Formula	Symmetry	System	Method	Remark	Result	lab value
inverse Heusler CoFe<sub>2</sub>Si	F-43m	-	GGA-PBEsol	-	mean energy of a set of vacancies 1.04 eV	-
Al<sub>2</sub>SiTe	I-42d	-	r²SCAN, harmonic	-	lowest optical phonon at Γ (negative if imaginary) by r2SCAN 81 cm⁻¹; highest phonon at Γ without the LO shift by r2SCAN 470 cm⁻¹; lowest phonon among the waves that double the cell (negative if imaginary) by r2SCAN 62 cm⁻¹; most imaginary phonon (negative, or 0 if there is none) by r2SCAN 0 cm⁻¹; top of the phonon spectrum by r2SCAN 486 cm⁻¹; mean phonon frequency by r2SCAN 233 cm⁻¹	-
1T-ZrS<sub>2</sub>	-	-	HSE06 hybrid DFT	-	calculated band gap 1.56 eV	band gap = 1.68 eV (1T octahedral layered)
ordered HfGa<sub>1.5</sub>Al<sub>0.5</sub>	Cmmm	neutral Hf vacancy	r2SCAN meta-GGA	-	change of the net moment by a vacancy 0.00 μB	-
Mg<sub>3</sub>BN<sub>3</sub>	P4/mmm	Zn-for-B substitution	the study of a defect (r²SCAN, against HSE06's band edges)	-	defect's formation energy in mid-gap, under the growth that favours it 1.32 eV; defect's formation energy in mid-gap on its cheapest site, under the growth that favours it 1.32 eV	-
LuAu2	I4/mmm	(112) surface	r2SCAN meta-GGA	-	work function 3.40 eV	-
Mn2Ga5	P4/mbm	(100) surface	BEEF-vdW, on RPBE's structures	-	adsorption energy of O by BEEF-vdW -0.43 eV; adsorption energy of N by BEEF-vdW 0.04 eV; adsorption energy of N less that of O by BEEF-vdW 0.47 eV	-
Mg2GeO4	Fd-3m	(210) surface	r²SCAN+U	-	surface energy 1.92 J/m2	-
Mg<sub>2</sub>PbF<sub>6</sub>	P-31m	-	r²SCAN+rVV10	-	formation energy -3.41 eV/atom	-
Cu<sub>17</sub>Ca<sub>2</sub>	R-3m	(10-11) surface	the study of adsorption in HSE06+D4 (starting from r²SCAN's structures)	-	adsorption energy of H by HSE06+D4 -0.30 eV	-
ScY<sub>7</sub>Lu<sub>8</sub>O<sub>24</sub>	P-3m1	(20-21) surface	r2SCAN meta-GGA	-	surface energy 1.46 J/m2	-
TaY<sub>3</sub>N<sub>4</sub>	Cmmm	(201) surface	r²SCAN+rVV10	-	surface energy 1.41 J/m2	-
MoSi2-type ZnTi<sub>2</sub>	I4/mmm	(103) surface	r2SCAN meta-GGA	-	work function 4.41 eV	-
Ni<sub>2</sub>Co<sub>13</sub>	P-1	-	r2SCAN meta-GGA	-	net magnetic moment 1.77 μB/atom	-
YCo4B	P6/mmm	-	revTPSS	-	density 7.77 g/cm³; states at Fermi level 1.10 per eV per atom	-
Bi<sub>4</sub>ZnPr<sub>2</sub>	P-4m2	-	r²SCAN+rVV10	-	formation energy -0.71 eV/atom	-
Y<sub>4</sub>GeTe<sub>4</sub>	C2/m	-	HSE06 hybrid DFT	-	calculated band gap 0.19 eV	-
YTe<sub>2</sub>	C2/m	-	r2SCAN meta-GGA	-	elongation of the equilibrium shape 1.18; flatness of the equilibrium shape 1.53; share of the equilibrium shape on its main form of face 42 %; mean surface energy of the equilibrium shape 0.322 J/m²; formation energy of a 5 nm particle -1.258 eV per atom; sphericity of the equilibrium shape 0.82	-
elpasolite SmNaRb<sub>2</sub>F<sub>6</sub>	-	-	GW (G0W0@r²SCAN)	4f levels left out	calculated band gap 10.88 eV	-
Sn<sub>2</sub>Ta	Fddd	(010) surface	DFT-LDA	-	work function 4.39 eV	-
BaAu2SiSe4	C2221	-	r²SCANh	-	volume 27.5 Å³/atom	-
Hf2GeO6	C2/m	-	a search for hops corrected in HSE06 (with a learned potential, which alone relaxed some or all structures)	here with no correction for the supercell's size	migration barrier for interstitial Cu along the easiest path, by HSE06 0.787 eV	-
perovskite NiGdO<sub>3</sub>	Pnma	-	r2SCAN meta-GGA	-	elongation of the equilibrium shape 1.05; flatness of the equilibrium shape 1; share of the equilibrium shape on its main form of face 62 %; mean surface energy of the equilibrium shape 1.44 J/m²; formation energy of a 5 nm particle -2.337 eV per atom; sphericity of the equilibrium shape 0.93	-
wurtzite-stannite CdCu<sub>2</sub>SiS<sub>4</sub>	-	-	r²SCAN+rVV10	-	density 4.36 g/cm³; energy above competing phases -16 meV/atom; cohesive energy 3.97 eV/atom	density = 4.27 g/cm³ (orthorhombic, X-ray density)